| Formula | Space group | System | expt. | Theory | Remark | Result |
|---|---|---|---|---|---|---|
| cubic MgZnIr4O8 | F-43m, cubic | - | - | HSE06@PBE | - | calculated smallest direct gap 2.298 eV |
| orthorhombic LiInSe2 | - | - | - | WC | doubtful: it includes the strain energy of another functional's geometry | formation energy -0.84 eV per atom |
| triclinic CdVAsO6 | P-1, triclinic | - | - | r2SCAN | doubtful: it includes the strain energy of another functional's geometry | formation energy -1.78 eV per atom |
| hexagonal SiO2 | P6222, hexagonal | under biaxial strain of -1.2% in the (10-10) plane | unstrained SiO2 (P6222): volume = 13.23 Å³/atom (diffraction) | PBEsol | - | volume 13.7 Å³ per atom |
| trigonal ZrWN | P3m1, trigonal | - | - | SCAN | - | formation energy -0.67 eV per atom |
| AgCuO4 | Imma | -1% uniaxial strain along [010] | - | PBE | - | longest distance from O to its first shell of neighbours 2.075 Å; mean transverse strain 0.214 % |
| D022 TaAl3 | I4/mmm, tetragonal | at 4 gigapascals | TaAl3 (I4/mmm) at ambient pressure: density = 7.02 g/cm³ (given as specific gravity); TaAl3 (D0_22 type, I4/mmm) at ambient pressure: a = 5.433 Å (larger face-centred cell) | PBEsol | - | lattice constant a 3.793 Å; lattice constant c 8.418 Å; density 7.184 g/cm³; mean distance to the nearest neighbour 2.682 Å; shortest distance from Ta to its first shell of neighbours 2.682 Å; longest distance from Ta to its first shell of neighbours 2.833 Å |
| Ba2TiSnO6 | P4/mmm | -1.5% biaxial strain in the (001) plane | - | PBEsol | - | strain normal to the (001) plane 1.039 % |
| tetragonal SrMnSbF | P4/nmm, tetragonal | -1.5% [001] uniaxial strain | - | PET-OMat-S (machine-learned potential) | doubtful: it relaxed to a cell whose proportions differ from the given one's by over 8% | volume 23.7 Å³ per atom |
| tetragonal Fe6CoPdNi2 | P4mm, tetragonal | - | - | WC | - | magnetic moment 1.87 μB per atom |
| AgCrSeTe | R3m | +3% biaxial strain in the (0001) plane | - | PBEsol | - | strain normal to the (0001) plane -4.375 % |
| rhombohedral MnO | R-3m, rhombohedral | +2% [11-20] uniaxial strain | - | PET-OMat-S (machine-learned potential) | doubtful | energy relative to the unstrained cell 2.278 meV/atom; uniaxial stress, positive in tension 3.180 GPa |
| wurtzite ZnS | P63mc | - | band gap = 3.91 eV (2H, 2 K, gap at Gamma) | HSE03 | - | calculated band gap 3.32 eV |
| LuHf2Zr | Pmm2 | - | - | r2SCAN | - | bulk modulus 89 GPa |
| InSe | - | 2D sheet | - | PBEsol | - | lattice constant a 3.997 Å; mean distance to the nearest neighbour 2.642 Å; height between the outermost atoms 5.345 Å |
| PbCdSe2 | R-3m | - | - | SevenNet-0 (machine-learned potential) | - | shear modulus (Hill average) 20.10 GPa; Young's modulus (Hill average) 53.61 GPa; elastic constant C11 74.98 GPa; elastic constant C12 41.39 GPa; elastic constant C13 42.15 GPa; elastic constant C33 82.89 GPa |